Simulation summary

When HfTi2NbSi4 (Pmmm) (-2.4% (001) biaxial strain) is calculated with MACE-MPA-0 (machine-learned potential), the volume is 15.3 Å³/atom.

When HfO2 (Pca21) is calculated with vdW-DF, the volume is 11.7 Å³/atom. Measurements on HfO2 (P21/c) find a volume of 11.53 Å³/atom (diffraction).

When ordered Zn0.25Cd0.75O (P-43m) (-1% (001) biaxial strain) is calculated with PET-OMat-S+D3(BJ) (machine-learned potential), the volume is 15.3 Å³/atom.

When ordered PbSe0.5Te0.5 (P3m1) is calculated with DFT (PBEsol), the volume is 38.6 Å³/atom.